First-principles data

Q: What does PBEsol give for Ca4MgSe5 (space group R-3m, rhombohedral) (remark: without LO-TO splitting)?
A: The highest zone-center phonon is 284 cm⁻¹.

Q: What does PBEsol give for TiRu2NiAl2 (space group Cmmm, orthorhombic) (remark: without LO-TO splitting)?
A: The highest zone-center phonon is 358 cm⁻¹.

Task: estimate the HSE06 result for InB3P3As (space group P3m1, trigonal) (remark: without LO-TO splitting).
Answer: highest zone-center phonon 815 cm⁻¹

Q: What does PBEsol give for Sb2Se5 (space group Fdd2, orthorhombic) (remark: without LO-TO splitting)?
A: The highest zone-center phonon is 262 cm⁻¹.

Q: What does r2SCAN give for Sc6Tl2InS3 (space group C2/m, monoclinic) (remark: without LO-TO splitting)?
A: The highest zone-center phonon is 356 cm⁻¹.

Q: What does PET-OMAD-S (machine-learned potential) give for Ge2BO3Br (space group P321, trigonal) (remark: without LO-TO splitting)?
A: The highest zone-center phonon is 1185 cm⁻¹.

Task: estimate the PBEsol result for Nb5Cr (space group Cmmm, orthorhombic) (under biaxial strain of -1.2% in the (010) plane) (remark: without LO-TO splitting).
Answer: highest zone-center phonon 250 cm⁻¹

Q: What does PET-MAD-S 1.6 (machine-learned potential) give for Mg2ScPd2 (space group C2/m, monoclinic) (remark: without LO-TO splitting)?
A: The highest zone-center phonon is 280 cm⁻¹.

Task: estimate the PBEsol result for CaRhZn (space group Imma) (remark: without LO-TO splitting).
Answer: highest zone-center phonon 244 cm⁻¹

Task: estimate the SevenNet-l3i5 (machine-learned potential) result for Mn2GeS4 (space group I-42m) (remark: doubtful: it relaxed to a cell whose proportions differ from the given one's by over 8%; without LO-TO splitting).
Answer: highest zone-center phonon 357 cm⁻¹

Q: What does PBEsol give for ordered Zr0.5Ti0.5C (space group Pmmn, orthorhombic) (remark: without LO-TO splitting)?
A: The highest zone-center phonon is 665 cm⁻¹.

Task: estimate the PET-OMAD-S (machine-learned potential) result for Mg4Pt3AuGa2 (space group C2, monoclinic) (under biaxial strain of +3% in the (001) plane) (remark: without LO-TO splitting).
Answer: highest zone-center phonon 279 cm⁻¹

Q: What does HSE06 give for Ta2Ni (space group Fmmm, orthorhombic) (remark: without LO-TO splitting)?
A: The highest zone-center phonon is 218 cm⁻¹.

Task: estimate the PET-OMat-S (machine-learned potential) result for LuAlTa2O8 (space group Imm2, orthorhombic) (remark: without LO-TO splitting).
Answer: highest zone-center phonon 833 cm⁻¹

Q: What does PBEsol give for Na2ScO6Cl (space group R-3) (remark: doubtful: two programs disagree under PBEsol; without LO-TO splitting)?
A: The highest zone-center phonon is 751 cm⁻¹.

Task: estimate the PBEsol result for low quartz (SiO2) (at 1.5 GPa) (remark: without LO-TO splitting).
Answer: highest zone-center phonon 1133 cm⁻¹
In experiments on SiO2 (P3221) at ambient pressure, the highest zone-centre phonon is 1157 cm⁻¹ (1.5 K, infrared reflectivity fit).

Task: estimate the MACE-MPA-0 (machine-learned potential) result for MoGeAs (space group P4/nmm) (remark: without LO-TO splitting).
Answer: highest zone-center phonon 252 cm⁻¹

Task: estimate the HSE06 result for Rb2Se (space group Fdd2) (remark: without LO-TO splitting).
Answer: highest zone-center phonon 112 cm⁻¹

Q: What does PET-MAD-S 1.6 (machine-learned potential) give for BeZn3Hg2S5Se (space group Cm, monoclinic) (remark: without LO-TO splitting)?
A: The highest zone-center phonon is 510 cm⁻¹.

Task: estimate the PBEsol result for Na2InGaH4 (space group Amm2, orthorhombic) (under uniaxial strain of +1.6% in the [001] direction) (remark: without LO-TO splitting).
Answer: highest zone-center phonon 1612 cm⁻¹

Task: estimate the PBEsol result for Hf3SiC (space group Pm-3m, cubic) (remark: without LO-TO splitting).
Answer: highest zone-center phonon 612 cm⁻¹

Task: estimate the PET-OMat-S (machine-learned potential) result for NbOsAs (space group F-43m, cubic) (remark: without LO-TO splitting).
Answer: highest zone-center phonon 217 cm⁻¹

Task: estimate the r2SCAN+rVV10 result for Mo2TiTe6 (space group R-3) (on the lattice of Hf2TiTe6) (remark: without LO-TO splitting).
Answer: highest zone-center phonon 222 cm⁻¹

Task: estimate the MACE-MPA-0 (machine-learned potential) result for Hf2Rh6C (space group Fm-3m) (remark: without LO-TO splitting).
Answer: highest zone-center phonon 540 cm⁻¹